Relaxed structures from a DFT study of P on Ta's site in LiTaO3 (R3c)

They can include metastable forms and reference structures, such as a clean host or a free molecule. Learned potentials proposed many of the starting structures, and made any amorphous part.

A periodic cell (Li16O48PTa15), relaxed in r2SCAN with forces of up to 0.44 eV/Å left:
80
Lattice="5.1374 -8.8982 0 -5.1374 -8.8982 0 -5.1374 -2.9661 -9.201" pbc="T T T"
Li -5.131 -11.823 -9.191
Li -7.664 -7.416 -9.187
Li -2.578 -7.427 -9.193
Ta -5.13 -14.817 -8.487
Ta -7.77 -10.404 -8.463
Ta -2.494 -10.414 -8.465
Ta -5.122 -5.842 -8.465
O -1.645 -15.043 -7.564
O -6.672 -11.687 -7.561
O -1.921 -8.819 -7.573
O -4.146 -16.149 -7.515
O -6.771 -14.999 -7.517
O -4.461 -13.297 -7.523
O -4.163 -10.591 -7.526
O -7.082 -8.86 -7.532
O -4.129 -7.204 -7.528
O -4.204 -19.652 -7.378
O -1.39 -11.595 -7.382
O -4.64 -4.298 -7.394
Li -0.022 -8.972 -6.868
Li -5.129 -8.887 -6.903
Li -2.443 -13.308 -6.845
Li -2.63 -4.368 -6.848
Ta -2.55 -16.309 -6.216
P 0.006 -11.854 -6.202
Ta -5.126 -11.847 -6.215
Ta -2.57 -7.415 -6.217
O -0.928 -12.966 -5.362
O -3.705 -3.205 -5.352
O -3.137 -14.734 -5.27
O -6.193 -13.141 -5.27
O -0.491 -10.493 -5.347
O -5.781 -10.314 -5.256
O -3.559 -8.74 -5.253
O -0.914 -7.682 -5.268
O -3.534 -17.618 -5.219
O -3.504 -12.036 -5.21
O -6.04 -7.6 -5.247
O -3.208 -5.897 -5.226
Li -0.005 -14.751 -4.706
Li -7.756 -10.428 -4.714
Li -2.479 -10.39 -4.709
Li 0.007 -5.925 -4.557
Ta -2.527 -13.298 -3.941
Ta -5.132 -8.889 -3.897
Ta 0.022 -8.938 -3.944
Ta -2.612 -4.426 -3.943
O -1.512 -14.637 -3.001
O -1.647 -9.137 -2.999
O 0.604 -7.397 -2.955
O -1.565 -5.696 -2.954
O -1.95 -2.872 -3.012
O -1.631 -17.964 -2.915
O -4.146 -13.566 -2.947
O 0.934 -13.534 -2.91
O -1.906 -11.806 -2.914
O -4.149 -10.211 -2.912
O 1.007 -10.213 -2.91
O -4.465 -7.367 -2.925
Li -2.577 -16.275 -2.303
Li 0.011 -11.854 -2.262
Li -2.529 -7.407 -2.308
Li -0.009 -2.984 -2.311
Ta 0.002 -14.815 -1.615
Ta -2.55 -10.37 -1.616
Ta 2.575 -10.385 -1.614
Ta 0.007 -5.927 -1.58
O -0.995 -16.152 -0.642
O -0.645 -13.286 -0.641
O 1.585 -11.706 -0.638
O -3.544 -11.642 -0.569
O -0.908 -10.56 -0.634
O 1.977 -8.879 -0.571
O -3.214 -8.833 -0.637
O -1.041 -7.217 -0.636
O 1.651 -6.184 -0.634
O -3.538 -6.139 -0.566
O -0.586 -4.375 -0.631
O -0.9 -1.682 -0.641
Li -5.109 -8.891 -0.067

A periodic cell (Li16O48PTa15, charge +3, atomic moments summing to 0.9 μB), relaxed in r2SCAN with forces of up to 0.36 eV/Å left:
80
Lattice="5.1374 -8.8982 0 -5.1374 -8.8982 0 -5.1374 -2.9661 -9.201" pbc="T T T"
Li -2.686 -16.354 -9.166
Li -10.106 -11.911 -9.136
Li -5.065 -11.865 -9.08
Li -2.495 -7.431 -9.055
Ta -5.139 -14.821 -8.493
Ta -2.495 -10.382 -8.456
Ta -7.621 -10.338 -8.495
Ta -5.303 -6.15 -8.524
O -3.877 -4.762 -8.369
O -4.243 -19.34 -7.705
O -4.112 -16.095 -7.456
O -6.745 -15.079 -7.464
O -6.695 -11.646 -7.49
O -4.125 -10.655 -7.47
O -1.923 -8.87 -7.473
O -7.011 -8.768 -7.528
O -4.159 -7.309 -7.497
O -1.638 -14.932 -7.4
O -4.534 -13.339 -7.409
O -1.38 -11.74 -7.277
Li -5.122 -17.769 -6.911
Li -2.62 -4.391 -6.888
Li -2.638 -13.356 -6.789
Li -5.102 -8.94 -6.812
O 0.98 -12.029 -6.177
Ta -2.604 -7.411 -6.167
Ta -2.536 -16.323 -6.15
Ta -5.159 -11.824 -6.149
P -0.51 -11.769 -5.958
Li -5.14 -14.803 -5.47
O -3.572 -17.679 -5.241
O -3.185 -14.766 -5.171
O -6.275 -13.132 -5.233
O -1.029 -12.99 -5.167
O -0.761 -10.45 -5.217
O -5.779 -10.29 -5.203
O -3.583 -8.721 -5.182
O -0.924 -7.651 -5.217
O -6.067 -7.589 -5.15
O -3.235 -5.822 -5.236
O -3.561 -12.082 -5.118
Li -0.012 -14.723 -4.551
Li -2.673 -10.355 -4.553
Li -2.497 -19.219 -4.481
Ta 0.088 -8.858 -3.917
Ta -2.656 -13.355 -3.799
Ta -5.125 -8.87 -3.834
Ta -2.481 -4.634 -3.78
O 0.925 -13.561 -2.952
O -1.606 -9.058 -2.963
O -2.006 -2.941 -3.013
O -1.643 -18.042 -2.896
O -1.566 -14.645 -2.893
O -4.103 -10.187 -2.871
O 0.992 -10.23 -2.937
O 0.749 -7.425 -2.865
O -4.489 -7.343 -2.888
O -4.232 -13.486 -2.773
O -1.974 -11.827 -2.799
O -1.55 -5.878 -2.821
Li -5.208 -11.772 -2.409
Li -2.446 -16.352 -2.265
Li 0.016 -11.901 -2.314
Li -2.614 -7.429 -2.217
Ta -2.422 -10.232 -1.667
Ta 0.004 -14.824 -1.562
Ta 2.56 -10.416 -1.571
Ta 0.116 -6.035 -1.587
O -3.106 -8.731 -0.703
O -0.928 -1.82 -0.651
O -0.97 -16.179 -0.584
O -0.646 -13.3 -0.591
O 1.561 -11.737 -0.612
O -0.872 -10.531 -0.588
O -0.898 -7.271 -0.576
O -3.47 -6.106 -0.611
O -0.669 -4.502 -0.598
O 2.014 -8.912 -0.513
O 1.707 -6.176 -0.531
O -3.486 -11.529 -0.366

A periodic cell (Li16O48PTa15, charge +1, atomic moments summing to 0.9 μB), relaxed in r2SCAN with forces of up to 0.32 eV/Å left:
80
Lattice="5.1374 -8.8982 0 -5.1374 -8.8982 0 -5.1374 -2.9661 -9.201" pbc="T T T"
Li -2.652 -16.341 -9.152
Li -2.531 -7.433 -9.157
Li -5.134 -11.89 -9.15
Li -0.117 -11.957 -8.901
Ta -5.134 -14.82 -8.476
Ta -7.733 -10.456 -8.455
Ta -2.604 -10.383 -8.503
Ta -5.173 -6.034 -8.515
O -1.666 -11.713 -7.763
O -4.302 -4.505 -7.664
O -4.14 -16.133 -7.477
O -6.775 -15.054 -7.518
O -1.627 -15.038 -7.49
O -4.495 -13.286 -7.52
O -6.72 -11.716 -7.471
O -4.274 -10.575 -7.536
O -7.151 -8.901 -7.478
O -1.928 -8.834 -7.533
O -4.168 -7.322 -7.512
O 0.837 -10.828 -7.248
Li -2.339 -13.218 -6.858
Li -0.064 -8.875 -6.853
Li -5.175 -8.936 -6.836
Li -2.524 -4.5 -6.835
Ta -2.558 -16.309 -6.168
Ta -5.098 -11.855 -6.197
Ta -2.591 -7.438 -6.208
P 0.385 -11.553 -5.902
O -0.426 -12.856 -5.845
O -3.161 -5.839 -5.262
O -3.553 -17.589 -5.158
O -3.127 -14.713 -5.211
O -6.112 -13.167 -5.197
O -3.398 -12.08 -5.246
O -0.472 -10.463 -5.214
O -5.725 -10.329 -5.212
O -3.543 -8.745 -5.191
O -0.928 -7.707 -5.233
O -6.042 -7.616 -5.225
O -3.424 -2.955 -5.191
Li -5.18 -14.877 -4.729
Li -5.081 -5.836 -4.658
Li -2.477 -10.418 -4.623
Li -7.594 -10.296 -4.474
Ta -5.116 -8.884 -3.87
Ta -2.539 -4.453 -3.866
Ta -2.754 -13.324 -3.791
Ta 0.028 -8.873 -3.841
O -1.541 -14.581 -3.021
O 0.925 -13.534 -2.964
O -1.634 -18.013 -2.929
O -4.32 -13.491 -2.863
O -1.928 -11.812 -2.942
O -4.138 -10.212 -2.89
O 0.995 -10.216 -2.898
O -1.64 -9.124 -2.921
O -4.478 -7.341 -2.926
O 0.624 -7.332 -2.921
O -1.616 -5.794 -2.897
O -1.934 -2.913 -2.912
Li -0.002 -11.87 -2.264
Li -2.611 -7.451 -2.318
Li 2.584 -7.407 -2.253
Li -0.074 -2.874 -2.227
Ta -0.021 -14.822 -1.604
Ta -2.583 -10.391 -1.575
Ta 2.549 -10.357 -1.557
Ta -0.062 -5.984 -1.538
O -1.101 -16.088 -0.722
O 1.844 -8.802 -0.714
O 1.59 -6.065 -0.671
O -0.626 -13.271 -0.644
O -3.588 -11.737 -0.624
O 1.562 -11.7 -0.607
O -0.947 -10.58 -0.602
O -3.244 -8.876 -0.57
O -0.739 -4.448 -0.606
O -0.939 -1.735 -0.617
O -1.068 -7.282 -0.543
O -3.59 -6.198 -0.507

A periodic cell (Li38O114PTa37), relaxed in r2SCAN with forces of up to 0.15 eV/Å left:
190
Lattice="7.706 10.3812 4.6005 12.8434 -1.483 -4.6005 -5.1374 11.8642 -4.6005" pbc="T T T"
Li 7.707 10.38 -9.046
O 8.209 9.039 -7.377
O 6.295 10.62 -7.375
O 8.62 11.488 -7.376
Li 5.233 8.938 -6.833
Li 10.193 8.956 -6.834
Li 7.698 13.251 -6.835
Ta 10.278 5.923 -6.183
Ta 2.562 10.384 -6.183
Ta 10.283 14.837 -6.183
P 7.707 10.384 -6.143
O 4.566 7.499 -5.26
O 11.776 9.102 -5.258
O 6.792 9.268 -5.338
O 9.131 10.147 -5.339
O 7.2 11.734 -5.337
O 6.782 14.546 -5.26
O 12.195 3.019 -5.229
O 9.278 4.603 -5.229
O 6.798 5.724 -5.237
O 11.929 5.733 -5.228
O 9.617 7.453 -5.228
O 1.572 9.05 -5.227
O -0.912 10.177 -5.23
O 4.216 10.193 -5.227
O 1.918 11.911 -5.23
O 12.197 11.923 -5.237
O 4.129 13.499 -5.236
O 9.29 13.5 -5.226
O 11.926 14.631 -5.23
O 9.623 16.362 -5.229
O 11.84 17.949 -5.229
Li 7.693 7.484 -4.666
Li 5.203 11.842 -4.66
Li 10.223 11.817 -4.665
Li 10.267 2.944 -4.567
Li 2.604 7.418 -4.586
Li 12.824 7.442 -4.586
Li -0.013 11.882 -4.567
Li 7.694 16.281 -4.586
Li 12.869 16.316 -4.567
Ta 12.844 4.445 -3.883
Ta 7.697 4.457 -3.88
Ta -0.003 8.9 -3.884
Ta 5.176 8.941 -3.928
Ta 10.219 8.909 -3.929
Ta 7.725 13.293 -3.929
Ta 12.843 13.335 -3.88
Ta 2.58 13.352 -3.88
Ta 10.279 17.799 -3.883
Ta 10.343 -0.04 -3.824
Ta -2.636 13.309 -3.824
Ta 15.415 17.875 -3.824
O 6.192 7.594 -3.003
O 10.879 10.464 -3.004
O 6.051 13.089 -3.002
O 8.666 -0.226 -2.909
O 5.768 1.528 -2.922
O 10.931 1.542 -2.938
O 3.563 3.122 -2.92
O 8.712 3.118 -2.932
O 13.839 3.125 -2.925
O 6.059 4.238 -2.924
O 11.2 4.251 -2.92
O 3.218 5.986 -2.941
O 8.367 5.968 -2.915
O 13.473 5.99 -2.932
O 1.021 7.584 -2.931
O 11.246 7.631 -2.947
O -1.643 8.7 -2.925
O 3.556 8.692 -2.947
O 8.617 8.707 -2.919
O 13.758 8.692 -2.941
O 0.651 10.423 -2.92
O 5.802 10.432 -2.92
O 16.066 10.423 -2.921
O -1.56 12.011 -2.936
O 3.555 12.017 -2.915
O 8.703 12.008 -2.92
O 13.853 12.026 -2.924
O 0.915 13.143 -2.932
O 16.345 13.13 -2.921
O 11.2 13.161 -2.915
O 8.32 14.823 -2.948
O -1.959 14.856 -2.909
O 3.21 14.881 -2.925
O 13.495 14.884 -2.933
O 1.008 16.488 -2.922
O 6.145 16.467 -2.941
O 11.271 16.472 -2.92
O 16.415 16.514 -2.909
O 3.492 17.601 -2.92
O 8.628 17.57 -2.932
O 13.752 17.593 -2.937
O 10.925 19.321 -2.926
Li 7.706 1.475 -2.275
Li 0.007 5.937 -2.268
Li 5.15 5.944 -2.3
Li 15.405 5.934 -2.268
Li 10.28 5.951 -2.281
Li 2.584 10.367 -2.282
Li 7.707 10.381 -2.274
Li 12.827 10.384 -2.3
Li -0.005 14.834 -2.275
Li 5.142 14.813 -2.3
Li 10.257 14.824 -2.281
Li 15.419 14.833 -2.275
Li 7.709 19.271 -2.268
Ta 5.117 2.947 -1.561
Ta -0.01 2.961 -1.579
Ta 10.263 2.967 -1.597
Ta 2.582 7.417 -1.594
Ta 7.706 7.418 -1.6
Ta 12.837 7.424 -1.594
Ta 17.992 7.407 -1.579
Ta 0.008 11.875 -1.597
Ta 5.142 11.864 -1.599
Ta 10.274 11.861 -1.599
Ta 15.442 11.855 -1.561
Ta 2.564 16.342 -1.561
Ta 7.703 16.301 -1.594
Ta 12.851 16.302 -1.597
Ta 5.141 20.775 -1.579
O 1.907 0.049 -0.606
O 4.096 1.656 -0.6
O 1.605 2.737 -0.565
O 6.775 2.756 -0.621
O 4.485 4.495 -0.619
O 9.637 4.485 -0.615
O 1.58 6.103 -0.626
O 6.691 6.096 -0.646
O 11.828 6.1 -0.642
O 4.228 7.218 -0.63
O 9.35 7.206 -0.629
O 14.477 7.214 -0.628
O 7.062 8.943 -0.623
O 17.38 8.919 -0.564
O 1.94 8.954 -0.642
O 12.188 8.95 -0.63
O 4.136 10.547 -0.628
O 9.277 10.543 -0.622
O 14.417 10.534 -0.618
O 19.557 10.525 -0.606
O 11.928 11.644 -0.647
O 17.071 11.617 -0.601
O 1.635 11.659 -0.615
O 6.784 11.66 -0.623
O 4.504 13.405 -0.646
O 9.637 13.392 -0.629
O 14.779 13.387 -0.621
O 1.569 15.002 -0.621
O 6.708 14.977 -0.629
O 11.85 15.002 -0.614
O 4.221 16.116 -0.62
O 9.355 16.091 -0.642
O 7.067 17.828 -0.627
O 1.956 17.872 -0.601
O 4.138 19.488 -0.564
O 1.659 20.572 -0.608
Li 2.565 4.431 0.04
Li 7.701 4.446 0.035
Li 5.143 8.906 0.028
Li 10.267 8.897 0.027
Li 15.43 8.902 0.039
Li 7.713 13.339 0.028
Li 12.85 13.342 0.034
Li 2.57 13.354 0.034
Li 5.126 17.808 0.039
Ta 5.139 5.933 0.709
Ta 10.271 5.937 0.716
Ta 2.576 10.383 0.715
Ta 7.707 10.381 0.719
Ta 12.843 10.381 0.709
Ta 5.139 14.829 0.709
Ta 10.274 14.824 0.715
O 3.49 5.721 1.668
O 5.787 7.461 1.684
O 10.912 7.461 1.69
O 3.575 9.068 1.692
O 8.711 9.058 1.682
O 13.853 9.06 1.668
O 6.059 10.175 1.683
O 11.197 10.18 1.684
O 8.352 11.913 1.683
O 6.137 13.505 1.685
O 8.635 14.617 1.692
O 5.779 16.365 1.668
Li 7.708 7.419 2.362
Li 5.141 11.86 2.362
Li 10.271 11.863 2.362

A periodic cell (Li38O114PTa37, charge +2), relaxed in r2SCAN with forces of up to 0.12 eV/Å left:
190
Lattice="7.706 10.3812 4.6005 12.8434 -1.483 -4.6005 -5.1374 11.8642 -4.6005" pbc="T T T"
Li 7.567 10.359 -9.006
O 5.994 10.505 -7.755
O 8.396 8.908 -7.486
O 8.615 11.549 -7.329
Li 5.188 8.986 -7.001
Li 10.354 8.858 -6.872
Li 7.652 13.411 -6.923
O 7.622 9.354 -6.3
Ta 10.275 5.957 -6.207
Ta 2.589 10.376 -6.228
Ta 10.262 14.836 -6.193
P 8.259 10.826 -6.02
O 9.655 7.528 -5.268
O 4.307 10.147 -5.282
O 12.183 3.025 -5.222
O 9.274 4.631 -5.221
O 11.909 5.729 -5.226
O 6.801 5.751 -5.229
O 4.577 7.536 -5.221
O 1.59 9.064 -5.218
O 11.825 9.079 -5.231
O -0.929 10.178 -5.229
O 9.51 10.467 -5.232
O 7.234 11.633 -5.241
O 1.94 11.889 -5.216
O 12.216 11.942 -5.228
O 4.134 13.478 -5.225
O 9.267 13.492 -5.226
O 6.789 14.525 -5.247
O 11.907 14.626 -5.238
O 9.615 16.358 -5.221
O 11.818 17.965 -5.24
Li 10.269 2.954 -4.595
Li 2.518 7.37 -4.606
Li 12.843 7.418 -4.573
Li 0.039 11.83 -4.58
Li 5.228 11.809 -4.631
Li 7.675 16.32 -4.619
Li 12.768 16.299 -4.614
Li 7.823 7.332 -4.514
Li 10.4 11.995 -4.445
Ta -2.458 13.338 -3.977
Ta 15.339 17.657 -3.985
Ta 10.238 0 -3.903
Ta 7.73 4.446 -3.912
Ta 12.797 4.453 -3.864
Ta 0.022 8.918 -3.888
Ta 10.323 8.902 -3.862
Ta 2.566 13.306 -3.904
Ta 12.862 13.377 -3.879
Ta 10.274 17.791 -3.887
Ta 4.941 8.923 -3.806
Ta 7.767 13.387 -3.849
O 3.207 6.037 -2.951
O 8.342 6.003 -2.959
O 6.16 7.66 -3.031
O 8.605 8.731 -3.017
O 5.79 10.422 -2.985
O 16.026 10.442 -2.952
O 6.075 13.085 -3.004
O 16.315 13.147 -2.971
O 1.01 16.483 -2.969
O 6.15 16.473 -2.951
O 8.565 -0.183 -2.936
O 5.771 1.535 -2.916
O 10.908 1.543 -2.929
O 3.566 3.144 -2.916
O 8.692 3.128 -2.918
O 13.819 3.134 -2.91
O 6.057 4.262 -2.926
O 11.173 4.252 -2.902
O 13.462 5.987 -2.921
O 0.985 7.57 -2.917
O 11.25 7.589 -2.912
O -1.642 8.685 -2.939
O 13.748 8.695 -2.924
O 3.39 8.771 -2.868
O 0.637 10.442 -2.928
O 10.938 10.435 -2.903
O -1.564 12.013 -2.936
O 3.554 12.009 -2.92
O 8.73 12.037 -2.899
O 13.832 12.04 -2.941
O 0.911 13.15 -2.938
O 11.209 13.153 -2.923
O -1.972 14.86 -2.926
O 3.226 14.863 -2.939
O 8.375 14.874 -2.912
O 13.498 14.92 -2.933
O 11.291 16.497 -2.914
O 16.398 16.453 -2.936
O 3.473 17.605 -2.938
O 8.626 17.595 -2.924
O 13.776 17.64 -2.906
O 10.919 19.333 -2.937
Li 7.683 1.475 -2.285
Li -0.043 5.92 -2.275
Li 15.407 5.931 -2.281
Li 5.134 5.986 -2.302
Li 7.7 10.397 -2.291
Li 12.856 10.399 -2.258
Li 5.175 14.806 -2.302
Li 15.418 14.816 -2.274
Li -0.013 14.852 -2.268
Li 7.683 19.291 -2.278
Li 10.251 5.925 -2.241
Li 2.502 10.44 -2.187
Li 10.304 14.85 -2.232
Ta 2.595 16.255 -1.654
Ta 10.259 2.933 -1.588
Ta -0.033 2.965 -1.579
Ta 5.174 3.03 -1.627
Ta 7.697 7.445 -1.616
Ta 12.857 7.426 -1.567
Ta 17.954 7.449 -1.585
Ta -0.006 11.9 -1.581
Ta 5.139 11.859 -1.601
Ta 10.28 11.869 -1.557
Ta 15.404 11.873 -1.596
Ta 12.866 16.335 -1.579
Ta 7.689 16.351 -1.578
Ta 5.123 20.789 -1.576
Ta 2.499 7.371 -1.537
O 6.664 6.131 -0.691
O 9.333 7.211 -0.655
O 7.067 8.966 -0.652
O 17.251 8.989 -0.727
O 19.508 10.558 -0.662
O 17.047 11.718 -0.694
O 4.514 13.403 -0.67
O 6.697 15.002 -0.651
O 1.88 0.051 -0.582
O 4.138 1.643 -0.616
O 1.593 2.727 -0.559
O 6.783 2.753 -0.635
O 4.472 4.491 -0.627
O 9.636 4.479 -0.62
O 1.552 6.055 -0.594
O 11.826 6.107 -0.627
O 4.191 7.213 -0.65
O 14.485 7.219 -0.618
O 1.892 8.934 -0.613
O 12.19 8.948 -0.607
O 4.128 10.545 -0.638
O 9.282 10.547 -0.612
O 14.392 10.559 -0.626
O 1.641 11.649 -0.644
O 6.786 11.657 -0.648
O 11.927 11.669 -0.603
O 9.65 13.415 -0.613
O 14.757 13.425 -0.645
O 1.562 15.004 -0.647
O 11.848 15.044 -0.611
O 4.213 16.128 -0.647
O 9.341 16.11 -0.63
O 1.881 17.812 -0.646
O 7.053 17.863 -0.631
O 1.62 20.533 -0.637
O 4.119 19.495 -0.548
Li 7.691 4.468 -0.023
Li 5.131 8.9 0.04
Li 10.256 8.896 0.04
Li 15.395 8.918 0.001
Li 2.573 13.343 0.026
Li 7.696 13.359 0.028
Li 12.837 13.361 0.001
Li 5.149 17.816 0.039
Li 2.543 4.428 0.059
Ta 5.124 5.948 0.704
Ta 10.266 5.935 0.707
Ta 2.56 10.377 0.717
Ta 7.698 10.399 0.716
Ta 12.841 10.386 0.723
Ta 5.127 14.844 0.699
Ta 10.26 14.851 0.73
O 3.558 9.046 1.647
O 3.479 5.715 1.669
O 5.758 7.472 1.65
O 10.877 7.465 1.693
O 8.701 9.071 1.678
O 13.843 9.056 1.693
O 6.05 10.175 1.657
O 11.191 10.188 1.702
O 8.344 11.934 1.662
O 6.142 13.528 1.65
O 8.634 14.645 1.697
O 5.767 16.371 1.666
Li 7.667 7.454 2.247
Li 10.255 11.891 2.245
Li 5.115 11.88 2.324

A periodic cell (Li38O114PTa37, charge +4), relaxed in r2SCAN:
190
Lattice="7.706 10.3812 4.6005 12.8434 -1.483 -4.6005 -5.1374 11.8642 -4.6005" pbc="T T T"
O 8.63 11.573 -7.589
O 6.178 10.527 -7.365
Li 10.328 8.875 -6.999
Li 5.029 8.851 -6.873
Li 7.706 13.354 -6.876
O 8.588 10.487 -6.57
Ta 10.271 5.974 -6.208
Ta 2.577 10.378 -6.2
Ta 10.239 14.817 -6.209
P 7.034 10.552 -6.089
O 9.591 7.603 -5.324
O 6.834 9.277 -5.29
O 6.873 11.839 -5.308
O 9.22 13.459 -5.281
O 12.181 3.03 -5.225
O 9.273 4.654 -5.222
O 6.796 5.745 -5.219
O 11.885 5.764 -5.201
O 4.541 7.504 -5.222
O 1.58 9.061 -5.227
O 11.721 9.123 -5.248
O -0.885 10.212 -5.245
O 4.24 10.182 -5.237
O 1.934 11.918 -5.23
O 12.193 11.934 -5.217
O 4.12 13.509 -5.225
O 6.785 14.589 -5.225
O 11.897 14.601 -5.236
O 9.63 16.341 -5.212
O 11.84 17.937 -5.222
Li 12.73 16.258 -4.681
Li 10.275 3.033 -4.577
Li 2.567 7.396 -4.608
Li 12.903 7.396 -4.588
Li 7.702 7.512 -4.61
Li 0.063 11.836 -4.573
Li 7.695 16.318 -4.58
Li 5.041 11.917 -4.472
Li 10.342 12.022 -4.474
Ta 10.225 0.107 -3.979
Ta -2.391 13.381 -4.013
Ta 15.237 17.59 -3.96
Ta 7.747 4.48 -3.893
Ta 12.815 4.455 -3.875
Ta 0.033 8.915 -3.886
Ta 2.544 13.325 -3.905
Ta 7.719 13.388 -3.866
Ta 12.846 13.393 -3.895
Ta 10.289 17.761 -3.875
Ta 10.351 8.74 -3.813
Ta 5.065 8.927 -3.842
O -3.854 10.067 -3.816
O 5.801 1.559 -2.98
O 6.177 7.625 -2.986
O 8.631 8.717 -2.987
O 10.85 10.414 -3.032
O 8.715 11.993 -2.999
O 8.658 -0.222 -2.929
O 10.935 1.524 -2.918
O 3.575 3.129 -2.924
O 8.718 3.132 -2.931
O 13.831 3.129 -2.927
O 11.186 4.239 -2.91
O 6.07 4.282 -2.935
O 3.208 5.997 -2.934
O 8.379 5.992 -2.92
O 13.488 5.976 -2.907
O 11.26 7.475 -2.874
O 1.015 7.587 -2.922
O -1.622 8.664 -2.942
O 3.481 8.727 -2.897
O 13.727 8.673 -2.945
O 0.627 10.446 -2.913
O 5.77 10.443 -2.915
O 16.057 10.437 -2.93
O -1.59 12.037 -2.933
O 3.561 12.043 -2.92
O 13.841 12.037 -2.921
O 6.066 13.121 -2.944
O 11.198 13.147 -2.943
O 16.337 13.15 -2.925
O 0.904 13.154 -2.925
O 8.362 14.846 -2.907
O -1.915 14.89 -2.944
O 3.239 14.873 -2.935
O 13.499 14.921 -2.935
O 16.365 16.45 -2.919
O 1.017 16.48 -2.947
O 6.15 16.465 -2.922
O 11.298 16.471 -2.905
O 3.493 17.616 -2.903
O 8.636 17.567 -2.92
O 10.905 19.317 -2.918
O 13.752 17.678 -2.848
Li 12.798 10.377 -2.366
Li 7.718 1.491 -2.281
Li -0.016 5.936 -2.269
Li 15.436 5.916 -2.293
Li 5.144 5.989 -2.291
Li 7.705 10.379 -2.307
Li 5.177 14.805 -2.291
Li -0.008 14.868 -2.27
Li 7.737 19.269 -2.268
Li 10.261 5.867 -2.19
Li 2.541 10.408 -2.218
Li 10.282 14.831 -2.231
Li 15.425 14.825 -2.242
Ta 15.386 11.913 -1.656
Ta 2.614 16.231 -1.654
Ta -0.018 2.965 -1.562
Ta 5.197 3.039 -1.645
Ta 10.266 2.954 -1.577
Ta 2.549 7.397 -1.559
Ta 7.713 7.429 -1.596
Ta 17.985 7.404 -1.578
Ta -0.016 11.9 -1.581
Ta 5.142 11.867 -1.565
Ta 10.264 11.862 -1.6
Ta 7.701 16.34 -1.566
Ta 12.917 7.396 -1.536
Ta 12.842 16.299 -1.539
O 1.999 0.167 -0.763
O 6.697 6.123 -0.651
O 11.941 11.629 -0.705
O 1.873 17.805 -0.663
O 4.23 1.642 -0.637
O 6.801 2.776 -0.641
O 4.492 4.499 -0.637
O 9.648 4.5 -0.612
O 1.542 6.096 -0.615
O 11.861 6.111 -0.58
O 4.213 7.206 -0.634
O 9.358 7.212 -0.622
O 14.534 7.219 -0.601
O 12.216 8.941 -0.643
O 17.386 8.924 -0.564
O 1.933 8.95 -0.62
O 7.079 8.957 -0.63
O 9.278 10.546 -0.63
O 14.47 10.527 -0.641
O 19.572 10.511 -0.584
O 4.119 10.561 -0.61
O 1.605 11.649 -0.611
O 6.781 11.666 -0.61
O 17.068 11.684 -0.613
O 4.5 13.419 -0.629
O 9.643 13.379 -0.629
O 14.785 13.407 -0.636
O 1.568 14.995 -0.631
O 6.706 14.999 -0.609
O 11.846 14.993 -0.605
O 4.214 16.138 -0.617
O 9.354 16.089 -0.626
O 7.068 17.86 -0.626
O 1.639 20.514 -0.611
O 1.606 2.776 -0.539
O 4.213 19.622 -0.419
Li 10.294 8.907 -0.098
Li 2.694 22.193 -0.061
Li 2.55 4.473 0.035
Li 7.706 4.474 -0.035
Li 5.139 8.898 0.025
Li 15.473 8.869 0.041
Li 2.573 13.333 -0.019
Li 7.713 13.34 0.044
Li 12.84 13.34 -0.009
Li 5.195 17.788 0.095
Ta 12.957 10.406 0.627
Ta 5.127 5.928 0.708
Ta 10.279 5.928 0.728
Ta 2.562 10.376 0.73
Ta 7.711 10.383 0.719
Ta 5.156 14.842 0.707
Ta 10.26 14.837 0.737
O 11.235 10.238 1.595
O 3.485 5.713 1.676
O 5.764 7.466 1.664
O 10.893 7.458 1.741
O 3.56 9.072 1.704
O 8.726 9.069 1.695
O 13.856 9.076 1.672
O 6.067 10.159 1.683
O 8.332 11.932 1.675
O 6.127 13.523 1.702
O 8.632 14.615 1.705
O 5.758 16.39 1.688
Li 7.667 7.446 2.13
Li 5.14 11.849 2.184
Li 10.256 11.904 2.177
Ta 10.424 9.067 2.87
